First-principles data

| crystal | symmetry | case | theory | remark | result | measured |
|---|---|---|---|---|---|---|
| Cu2SiSe3(101) slab | Cc, no. 9 | - | r2SCAN+rVV10 | may be polar | E_surf 0.6 J/m^2 | - |
| CuVP2S6 | P1 | - | HSE06 | - | computed energy gap 1.9 eV | - |
| CsNaS | P4/nmm | - | r2SCAN | - | volume per atom 30 Å^3/atom | volume = 30.43 Å³/atom (diffraction) |
| Al8As7P | F-43m, no. 216 | - | HSE06 | - | computed energy gap 2.0 eV | - |
| CuCdAlS3 | C2221, no. 20 | - | HSE06 with spin-orbit coupling | - | computed energy gap 2.4 eV | - |
| ZB indium monophosphide | - | - | r2SCAN+rVV10 | - | net magnetic moment μ 0.0 μB per atom | - |
| NaAgS5 | P2/c, no. 13 | - | HSE06 | - | computed energy gap 2.3 eV | - |
| Ba2La2MgTiO8 | Cmmm | - | HSE06 | - | computed energy gap 4.3 eV | - |
| V4Zn | I4/mmm, no. 139 | - | the RPA on formation and cohesion (on r2SCAN's orbitals) | - | RPA energy of formation ΔE_f 0.06 eV atom⁻¹ | - |
| MgPtO3(01-12) slab | R3c, no. 161 | - | r2SCAN | may be polar | E_surf 1.7 J/m^2 | - |
| Mn3Si2Se6 | P-31c, no. 163 | - | r2SCAN | - | crystallographic density D_x 4.67 g/cm3; signed distance to the hull of all other phases (positive above) 9 meV/atom; cohesive energy per atom 3.83 eV atom⁻¹ | - |
| Sc2Fe3Ga4 | Fmmm, no. 69 | - | a search for other structures (r2SCAN, from learned potentials' guesses) | - | energy of the lowest competing structure found in a search relative to this crystal 1 meV/atom | - |
| kyawthuite (bismuth antimonate) | - | - | r2SCAN | - | heat of formation -1.5 eV atom⁻¹ | - |
| Tc2FeB2 | P4/mbm, no. 127 | double counting: fixed, kelvin: 600 | r2SCAN+DMFT at 600 K with a fixed double counting, paramagnetic | - | DMFT gap in the paramagnetic phase 0.0 eV | - |
| silver tetrathioarsenate (Ag3AsS4) | I-42m, no. 121 | - | HSE06 | - | computed energy gap 1.6 eV | - |
| BaCaMgAs2 | Cmc21, no. 36 | - | r2SCAN+rVV10 | - | shear modulus 30 GPa; elastic modulus (E) 75 GPa | - |
| BP4S3Br3 | P21/m, no. 11 | - | r2SCAN+D4 | - | computed energy gap 2.8 eV | - |
| silicon monophosphide (SiP) | C2/m, no. 12 | - | diffusion Monte Carlo on cohesion (with LDA's fixed nodes, against r2SCAN+rVV10) | - | change in cohesive energy on going from DFT to diffusion QMC -0.18 eV atom⁻¹ | - |
| GeSiTe3 | P-31m, no. 162 | - | r2SCAN+rVV10 | - | crystallographic density D_x 5.54 g/cm3; signed distance to the hull of all other phases (positive above) 10 meV/atom; cohesive energy per atom 3.34 eV atom⁻¹; DOS at E_F 0.46 per eV per atom | - |
| ErCrO4 | I41/amd, no. 141 | - | r2SCAN | 4f moments left out | net magnetic moment μ 0.2 μB per atom | - |
| V3MoO6 | R3, no. 146 | element: V | PBEsol+U+V | - | mean U_LR 6.03 eV; average intersite interaction V with the ligands from linear-response theory 1.09 eV; d-orbital contribution to the valence band maximum from PBEsol+U+V 61 % | - |
| Mg4O3(OH)2 | P-3m1 | - | r2SCAN+rVV10 | - | net magnetic moment μ 0.0 μB per atom | - |
| V5Co(021) slab | Cmmm, no. 65 | - | r2SCAN | - | E_surf 2.9 J/m^2 | - |
| Ni2PdP | I-4 | - | r2SCAN | - | shear modulus 47 GPa; elastic modulus (E) 132 GPa | - |